RbC8 [Fddd] by AM05 → longitudinal sound speed 8.80 km s⁻¹, shear wave velocity 5.27 km s⁻¹, T_Debye 349 K [observed: Debye temperature 361.9 K (calorimetric, low-temperature calorimetry)]
C14 Os2Sc by PBEsol → volume 16.3 Å³/atom
hexagonal GaPtMn by LAK → lattice parameter a 4.380 Å, lattice constant c 5.708 Å [observed: a = 4.334, c = 5.583 Å (single crystal, 300 K, single-crystal X-ray diffraction)]
CuBiOSe [P4/nmm], at the r2SCAN geometry by CAM-B3LYP → theoretical min. direct gap 3.69 eV
ferrosilite (FeSiO3) [Pbca] by r2SCAN+D3 (remark: D3 may have made this false) → lattice parameter a 5.223 Å, b 18.487 Å, lattice constant c 8.997 Å [observed: a = 5.237, b = 18.418, c = 9.078 Å (297 K, diffraction, on the paper's own axes)]
szomolnokite (FeSO4·H2O) [C2/c] by LDA → elastic constant C33 78.5 GPa, elastic constant C44 29.9 GPa, elastic constant C66 24.0 GPa
alpha-CoI2 [P-3m1] by rVV10 → volume 28.7 Å³/atom
cyanospinel K2ZnC4N4 by PBE0 → theoretical min. direct gap 8.72 eV